## monoclinic Cd5ZnO6 (Cm)
r²SCAN results
calculated min. direct gap: 0.480 eV

## α-W
PBE results
compression modulus: 307 GPa
expt.: bulk modulus 299 GPa (single crystal, from elastic constants)

## trigonal In2GaAsSb2 (P3m1)
r2SCAN+D3(BJ) results
calculated E_gap: 0.00 eV

## tetragonal SrAl2HfO6 (P4/mmm)
PBEsol results
CBM effective mass: 0.55 m_e

## tetragonal Cu2NI (I-4m2)
r2SCAN+D3(BJ) results
electronic DOS in a window of about ±0.2 eV centered on the Fermi energy: 0.625 states/eV per atom
⟨vF⟩: 3.506 10⁵ m/s

## 6H-SiC (P63mc), started as P63mc
GFN1-xTB (tight binding) results
total-energy difference E − E_P3m1: -4.71 meV atom⁻¹

## hexagonal BiTaSe4 (P-6m2)
PBE+D3(BJ) results
electronic DOS in a window of about ±0.2 eV centered on the Fermi energy: 0.738 states/eV per atom

## tetragonal CoNiZnSn (P4mm)
PBE results
magnetization M: 0.19 μ_B/atom

## α-cristobalite GeO2 (P41212)
LDA results
calculated E_gap: 3.02 eV
expt.: GeO2 (rutile, P42/mnm): band gap 4.68 eV (10 K, optical absorption)

## tetragonal K2HI (P4/mmm), at 1 GPa
MACE-MPA-0 (machine-learned potential) results
cell volume per atom: 28.9 Å^3/atom

## rhombohedral Bi3InS3Se3 (R3m), under biaxial strain of +1% in the (001) plane
PBE0 results
calculated E_gap: 1.49 eV

## cubic NaAsF6 (Fm-3m), at the lattice parameters of NaSbF6
PBEsol results
lowest optical-branch frequency at the BZ center (negative for an imaginary mode): 32.75 cm^-1
relative permittivity εr (electronic contribution, averaged over directions): 1.682
polarization-averaged long-wavelength refractive index: 1.297
refractive index difference ne − no: 0.000

## hexagonal ordered Ge1.5Si1.5N4 (P-6), ε_[0001] = -1%, uniaxial
PET-OMat-S (machine-learned potential) results
energy relative to the unstrained structure: 1.513 meV atom⁻¹
applied uniaxial stress (σ > 0 for tension): -4.202 GPa

## orthorhombic TiVCu2 (Pmm2)
optB86b-vdW results
cell volume per atom: 13.2 Å^3/atom

## trigonal Ga5AlAs6 (P3m1), ε_biax = +2.4% in the (0001) plane, all other strains zero
PBEsol results
mean NN distance: 2.472 Å
distance from arsenic to the closest atom in its first coordination shell: 2.468 Å
maximum first-shell As–neighbour separation r_max: 2.501 Å

## cubic AlCu (Pm-3m)
r2SCAN+SOC results
cell volume per atom: 12.9 Å^3/atom
expt.: AlCu (C2/m): volume 14.03 Å³/atom (diffraction)